Simulation summary

α-PbO2-type silica was studied in GGA-PBE, where its E$_{form}$ equals -2.6 eV per atom. When SiO2 (α quartz, P3121) is measured, the formation enthalpy is -3.15 eV/atom (298.15 K).

Within rVV10, CaAlSiH (P3m1) is found to have an E$_{form}$ of -0.4 eV per atom.

Within GGA-PBE, V$_6$Rh$_7$Ga$_{16}$ (Fm-3m) is found to have an E$_{form}$ of -0.4 eV per atom.

Within GGA-PBEsol, GaAlNP (Pmm2) (remark: doubtful: it includes the strain energy of another functional's geometry) is found to have an E$_{form}$ of -0.6 eV per atom.

RbKV2F10 (Pmc21) was studied in PBE+U, where its E$_{form}$ equals -3.2 eV per atom.

FeMnCuNi (Pmmm) was studied in GGA-PBE (remark: not the ground state), where its E$_{form}$ equals 0.1 eV per atom.

Hf$_3$V$_5$N$_8$ (Pmm2) was studied in WC (remark: doubtful: it includes the strain energy of another functional's geometry), where its E$_{form}$ equals -1.7 eV per atom.

KInP2O7 (C2) was studied in GGA-PBEsol, where its E$_{form}$ equals -2.2 eV per atom.

Within LDA, sodium zinc fluoride (Pnma) is found to have an E$_{form}$ of -2.8 eV per atom. In experiments on it, the formation enthalpy is -1344 kJ/mol (powder, 298 K, solution calorimetry in nitric acid).

Within PBE+U, SrMn2V2O8 (R-3) is found to have an E$_{form}$ of -2.5 eV per atom.

InAuSb2 (R3m) was studied in GGA-PBE, where its E$_{form}$ equals 0.0 eV per atom.

Within MACE-MPA-0 (machine-learned potential), YLaTa2O8 (C2) is found to have an E$_{form}$ of -3.4 eV per atom.

SnZnO$_2$ (Cm) was studied in rev-vdW-DF2, where its E$_{form}$ equals -1.4 eV per atom.

WSiC$_2$ (P3m1) was studied in AM05, where its E$_{form}$ equals 0.2 eV per atom.

Ti$_2$SiSn (Pmmm) was studied in GGA-PBEsol, where its E$_{form}$ equals -0.4 eV per atom.

Within rev-vdW-DF2, B$_2$CTe (P3m1) is found to have an E$_{form}$ of 0.8 eV per atom.

Within MACE-MPA-0 (machine-learned potential), Ti2W3 (C2/m) is found to have an E$_{form}$ of 0.0 eV per atom.

Within PET-OMAD-S (machine-learned potential), HfPtSi$_2$ (Pmn2$_1$) is found to have an E$_{form}$ of -0.7 eV per atom.

Within r2SCAN+rVV10, TiZr$_2$S$_4$Se$_2$ (P-3m1) (remark: doubtful: it includes the strain energy of another functional's geometry) is found to have an E$_{form}$ of -1.6 eV per atom.

AgBiTa$_2$O$_7$ (P4/mmm) was studied in GGA-PBEsol, where its E$_{form}$ equals -2.0 eV per atom.

Pb2SnCrS6 (Amm2) was studied in MACE-MPA-0 (machine-learned potential), where its E$_{form}$ equals -0.4 eV per atom.

HfZr$_2$SnO$_8$ (P-4m2) was studied in GGA-PBE, where its E$_{form}$ equals -3.0 eV per atom.

Within PBE+D2, MgZn$_5$Te$_6$ (Pmm2) (remark: doubtful: it includes the strain energy of another functional's geometry) is found to have an E$_{form}$ of -0.4 eV per atom.

Within WC, Mg$_2$ZnO$_3$ (Immm) is found to have an E$_{form}$ of -2.3 eV per atom.